Calculated properties

Task: estimate the rSCAN result for CdZnCuTi in Pmmm, orthorhombic.
Answer: density of states N(E) averaged over approximately EF ± 0.2 eV 0.703 states/eV per atom

Task: estimate the PBEsol result for Al2BAs3 in I-4m2, tetragonal (on the lattice of Al2BP3).
Answer: minimum optical phonon frequency ω_min at the Γ point (imaginary modes negative) 43.83 cm⁻¹

Task: estimate the Hartree-Fock result for GaAlCu2Cl8 in C2, monoclinic (remark: doubtful: it relaxed to a cell whose proportions differ from the given one's by over 8%).
Answer: Hill-averaged shear modulus GH 2.27 GPa, aggregate Young's modulus Y (VRH) 5.59 GPa, ω_max(Γ) of the simulation cell 499.0 cm⁻¹, excess enthalpy over a mechanical mixture of I-4 CuGaCl4 and I-4 CuAlCl4 0.036 meV atom⁻¹, isotropic Poisson ratio (VRH) 0.231 and polycrystalline longitudinal sound velocity 1.813 km s⁻¹

Task: estimate the PBEsol result for Ga3PAs2 in P3m1, trigonal (+0.5% uniaxial strain along [0001]).
Answer: volume per atom 21.9 Å³/atom

Task: estimate the PBEsol result for Cs2SeF4Cl2 in I4/m, tetragonal (remark: doubtful: the result may have an error that comes from the set-up or the analysis).
Answer: Hill-averaged shear modulus GH 3.86 GPa, aggregate Young's modulus Y (VRH) 8.04 GPa, elastic stiffness constant C11 12.93 GPa, elastic stiffness constant C12 -1.44 GPa, elastic stiffness constant C13 -0.98 GPa and elastic stiffness constant C33 7.93 GPa

Q: What does PBEsol give for Lu2NS in P63/mmc (remark: without LO-TO splitting)?
A: The highest-frequency Γ mode without LO–TO splitting is 434 cm⁻¹.

Task: estimate the r²SCAN result for SnHgPb2S4 in Pmm2, orthorhombic.
Answer: density of states N(E) averaged over approximately EF ± 0.2 eV 0.106 states/eV per atom

Task: estimate the PET-OMat-S+D3(BJ) (machine-learned potential) result for InScS3 in P21/m, monoclinic (+0.75% uniaxial strain along [010]).
Answer: energy relative to the unstrained structure 0.347 meV atom⁻¹ and longitudinal stress in uniaxial tension (+) or compression (−) 0.611 GPa

Q: What does PET-OMAD-S+D3(BJ) (machine-learned potential) give for Mo3S2SeTe3 in Cm (at 6 GPa)?
A: The volume per atom is 18.5 Å³/atom.

Task: estimate the PBEsol result for SnInCu2Ni2 in I4mm, tetragonal.
Answer: bulk modulus 134 GPa

Task: estimate the PBEsol result for CuAgAu2 in Cmmm, orthorhombic.
Answer: isotropic Poisson ratio (VRH) 0.385, polycrystalline longitudinal sound velocity 3.737 km s⁻¹, shear sound speed (polycrystalline) 1.616 km s⁻¹ and ΘD (elastic) 217.5 K

Task: estimate the PBEsol result for Hf2GaSb3 in P-4m2 (on the lattice of Hf2SnSb3).
Answer: density of states N(E) averaged over approximately EF ± 0.2 eV 0.453 states/eV per atom, ħω_p (directional average) 3.630 eV, Drude plasma frequency for light polarized in the basal plane 4.129 eV, ⟨ρλ⟩ (orientational average) 20.77 10⁻¹⁶ Ω m² and resistivity–mean free path product in the basal plane 16.26 10⁻¹⁶ Ω m²

Task: estimate the PBE0 result for In2ZnSiN4 in I-42m, tetragonal.
Answer: computed band gap 2.87 eV

Q: What does r²SCAN give for Ti6HfAl in P-6m2 (+1% biaxial strain in the (0001) plane)?
A: The density of states N(E) averaged over approximately EF ± 0.2 eV is 0.825 states/eV per atom, the energy relative to the unstrained structure is 2.510 meV atom⁻¹ and the ⟨σ∥⟩ (tension positive) is 2.176 GPa.

Q: What does MACE-MPA-0+D3(BJ) (machine-learned potential) give for Ba3HfZrSnO9 in P3m1?
A: The elastic stiffness constant C44 is 94.89 GPa, the isotropic Poisson ratio (VRH) is 0.250, the polycrystalline longitudinal sound velocity is 6.194 km s⁻¹, the shear sound speed (polycrystalline) is 3.576 km s⁻¹ and the ΘD (elastic) is 482.6 K.

Task: estimate the OFR2 result for Ni2ZrSi2 in I4/mmm, tetragonal.
Answer: volume per atom 13.4 Å³/atom
In experiments on Ni2ZrSi2 (I4/mmm), the volume is 13.61 Å³/atom (diffraction).